Calculated properties

compound; symmetry; case; functional; result; observed
ordered Ta₀.₅Nb₀.₅P; No. 44; -; PBE; "lattice parameter a 3.332 angstrom; cell length b 3.347 angstrom; length of lattice vector c 11.43 angstrom; crystallographic density D_x 8.750 g/cm3; avg. NN distance r_NN 2.537 angstrom; distance from tantalum to the closest atom in its first coordination shell 2.538 angstrom"; -
rhombohedral germanium selenide; -; -; PBEsol; "lattice parameter a 3.916 angstrom; length of lattice vector c 9.817 angstrom; crystallographic density D_x 5.792 g/cm3; avg. NN distance r_NN 2.670 angstrom; shortest interatomic distance involving Ge 2.670 angstrom"; "c = 10.01 Å (powder XRD); GeSe (orthorhombic, Pnma): density = 5.52 g/cm³"
ordered W₀.₇₅Mo₀.₂₅Se₂; No. 25; uniaxial strain ε = -0.8% along [100]; rev-vdW-DF2; "lattice parameter a 3.276 angstrom; cell length b 13.09 angstrom; length of lattice vector c 5.730 angstrom; crystallographic density D_x 8.643 g/cm3; avg. NN distance r_NN 2.540 angstrom; distance from molybdenum to the closest atom in its first coordination shell 2.537 angstrom"; -
Li₇TaO₆; No. 146; -; LDA; "lattice parameter a 5.444 angstrom; length of lattice vector c 14.41 angstrom; crystallographic density D_x 4.383 g/cm3; avg. NN distance r_NN 1.886 angstrom"; -
TaNbO₅; No. 107; under an applied pressure of 4 GPa; PBE; "lattice parameter a 5.257 angstrom; length of lattice vector c 9.451 angstrom; crystallographic density D_x 4.499 g/cm3; avg. NN distance r_NN 1.898 angstrom; distance from oxygen to the closest atom in its first coordination shell 1.874 angstrom; longest O–neighbour distance in the first coordination sphere 1.927 angstrom"; -
TiPdGe; No. 189; -; PBEsol; "lattice parameter a 6.554 angstrom; length of lattice vector c 3.689 angstrom; crystallographic density D_x 8.238 g/cm3; avg. NN distance r_NN 2.550 angstrom; distance from palladium to the closest atom in its first coordination shell 2.466 angstrom; longest Pd–neighbour distance in the first coordination sphere 2.505 angstrom"; a = 6.603, c = 3.7 Å (X-ray diffraction)
MnVP₂O₈; No. 11; -; PBE+U; "lattice parameter a 4.947 angstrom; cell length b 6.035 angstrom; length of lattice vector c 10.05 angstrom; cell angle beta (conventional cell) 90.80 deg"; -
delta-tungsten mononitride; -; -; PBE; "lattice parameter a 2.867 angstrom; length of lattice vector c 2.905 angstrom; crystallographic density D_x 15.89 g/cm3; avg. NN distance r_NN 2.202 angstrom"; a = 2.893, c = 2.826 Å (delta, hexagonal), density = 15940 kg/m³ (hexagonal)
SnGeSeTe; -; 2D form, uniaxial Δa/a_0 = +0.8%, with a the shortest lattice vector; rev-vdW-DF2; "lattice parameter a 4.248 angstrom; cell length b 4.533 angstrom; avg. NN distance r_NN 2.729 angstrom; height difference Δz between the highest and lowest atoms 8.680 angstrom; distance from tin to the closest atom in its first coordination shell 2.729 angstrom; longest Sn–neighbour distance in the first coordination sphere 3.224 angstrom"; -
Na₉Sn₄; No. 63; +2% equibiaxial strain in (001); r2SCAN; "lattice parameter a 5.496 angstrom; cell length b 9.530 angstrom; length of lattice vector c 28.82 angstrom; crystallographic density D_x 2.999 g/cm3; avg. NN distance r_NN 3.129 angstrom; distance from sodium to the closest atom in its first coordination shell 3.130 angstrom"; Na9Sn4 (Cmcm): a = 5.42, b = 9.39, c = 29.62 Å (diffraction, on the paper's own axes)
Sr₂HfZrO₆; No. 123; under an applied pressure of 4 GPa; PBEsol; "lattice parameter a 4.084 angstrom; length of lattice vector c 8.170 angstrom; crystallographic density D_x 6.593 g/cm3; avg. NN distance r_NN 2.206 angstrom; distance from zirconium to the closest atom in its first coordination shell 2.042 angstrom; longest Zr–neighbour distance in the first coordination sphere 2.055 angstrom"; -
molybdenum sulfide selenide (MoSeS); No. 12; -1% equibiaxial strain in (100); r2SCAN+D3(BJ); "lattice parameter a 26.13 angstrom; cell length b 3.202 angstrom; length of lattice vector c 5.535 angstrom; crystallographic density D_x 6.050 g/cm3; avg. NN distance r_NN 2.433 angstrom; distance from molybdenum to the closest atom in its first coordination shell 2.388 angstrom"; -
Co4Ni3Cu; Pmmm; -1.5% uniaxial strain along [010]; LDA; "lattice parameter a 3.418 angstrom; cell length b 3.460 angstrom; length of lattice vector c 6.841 angstrom; crystallographic density D_x 9.758 g/cm3; avg. NN distance r_NN 2.408 angstrom; distance from cobalt to the closest atom in its first coordination shell 2.406 angstrom"; -
BaSrTi2O6; Pmm2; +0.5% biaxial strain in the (100) plane; PBEsol; "lattice parameter a 3.920 angstrom; cell length b 7.900 angstrom; length of lattice vector c 4.000 angstrom; crystallographic density D_x 5.585 g/cm3; avg. NN distance r_NN 2.076 angstrom; distance from oxygen to the closest atom in its first coordination shell 1.858 angstrom"; -
Pb3HfZr2Se9; P3m1; at 2 GPa; r2SCAN; "lattice parameter a 7.327 angstrom; length of lattice vector c 9.291 angstrom; crystallographic density D_x 6.509 g/cm3; avg. NN distance r_NN 2.636 angstrom; distance from selenium to the closest atom in its first coordination shell 2.560 angstrom; longest Se–neighbour distance in the first coordination sphere 2.889 angstrom"; -
V₃Rh; No. 223; -; PBE; "lattice parameter a 4.774 angstrom; crystallographic density D_x 7.806 g/cm3; avg. NN distance r_NN 2.457 angstrom"; a = 4.784 Å (A15)